DFT results

wurtzite GaP (space group P63mc); PBE+D4 (remark: without LO-TO splitting); highest optical phonon frequency at Γ: 373 cm⁻¹ [experiment: GaP (zinc blende, F-43m): highest zone-centre phonon 367 cm⁻¹ (Raman spectroscopy)]
β-MoGe2 (space group I4/mmm); r²SCAN; unit-cell parameter a: 3.319 Å; cell length c: 8.195 Å; crystallographic density Dx: 8.873 g/cm^3; avg. NN distance rNN: 2.665 Å; distance from molybdenum to the closest atom in its first coordination shell: 2.695 Å; distance from Mo to its farthest first-shell neighbor: 2.772 Å [experiment: a = 3.313, c = 8.195 Å (β, X-ray diffraction), density 8.91 g/cm³ (β, MoSi2 type, X-ray)]
Co2FeCd (space group Fm-3m), on the lattice of Co2FeAl; r²SCAN; net magnetic moment μ: 1.39 Bohr magnetons per atom
Al4TiC4 (space group P-3m1); SevenNet-l3i5 (machine-learned potential) (remark: without LO-TO splitting); highest optical phonon frequency at Γ: 826 cm⁻¹